Simulation summary

We ran DFT (r2SCAN) on tantalum metal (Ta) (space group Im-3m) and found that its C44 is 78.29 GPa, its Poisson's ratio (Voigt–Reuss–Hill average) is 0.352, its longitudinal acoustic velocity (polycrystalline average) is 4.212 km/s, its S-wave velocity of the polycrystalline material is 2.014 km/s and its elastic Debye temperature θD is 256.9 K. When it is measured, the C44 is 82 GPa (bcc), the Poisson's ratio is 0.34 (polycrystal, 295 K), the longitudinal speed of sound is 4159 m/s (293 K), the transverse speed of sound is 2.066 km/s (cubic, 0 K) and the Debye temperature is 230 K (bcc, calorimetric).